Within r²SCAN, NbWSi4 [P4/mmm] is found to have a cell volume per atom of 14.0 Å³ per atom.

Within GGA-PBE, Hf₂Pd [I4/mmm] (under biaxial strain of -1% in the (001) plane) is found to have a cell volume per atom of 19.5 Å³ per atom. In the lab, unstrained Hf2Pd (I4/mmm) shows a volume of 19.48 Å³/atom (diffraction).

Within PW91, calcite CaCO₃ is found to have a cell volume per atom of 12.6 Å³ per atom. Measurements on it find a volume of 12.27 Å³/atom (diffraction).

hcp Al was studied in GGA-PBE, where its cell volume per atom equals 16.7 Å³ per atom. When Al (Fm-3m) is measured, the volume is 16.60 Å³/atom (diffraction).

Within r²SCAN, Sb₃AlP₄ [P4̄m2] is found to have a cell volume per atom of 25.9 Å³ per atom.

β-Li₃Sb ([111] axis strained uniaxially by -0.5%) was studied in GGA-PBEsol, where its cell volume per atom equals 17.1 Å³ per atom. Measurements on unstrained Li3Sb (Fm-3m) find a volume of 17.75 Å³/atom (diffraction).

Within PET-OMAD-S (machine-learned potential), LiZnP [F4̄3m] ([111] axis strained uniaxially by -0.75%) is found to have a cell volume per atom of 15.1 Å³ per atom. As measured, unstrained LiZnP (F-43m) has a volume of 16.08 Å³/atom (diffraction).

Within MACE-MPA-0+D3(BJ) (machine-learned potential), 1T-SnS₂ (under biaxial strain of -0.8% in the (0001) plane) is found to have a cell volume per atom of 22.0 Å³ per atom.

Within SevenNet-l3i5 (machine-learned potential), hcp Mg [P6₃/mmc] is found to have a cell volume per atom of 22.9 Å³ per atom. In experiments on it, the volume is 23.79 Å³/atom (diffraction).

Within WC, CsCl-type MgPd [Pm3̄m] is found to have a cell volume per atom of 15.7 Å³ per atom. Experimentally, it has a volume of 15.19 Å³/atom (diffraction).

In₂NAs [R3m] was studied in PET-OMat-S (machine-learned potential), where its cell volume per atom equals 22.3 Å³ per atom.

Na2Te [Fm-3m] (at 6 GPa) was studied in AM05, where its cell volume per atom equals 26.5 Å³ per atom. Experiment gives Na2Te (Fm-3m) at ambient pressure a volume of 32.42 Å³/atom (diffraction).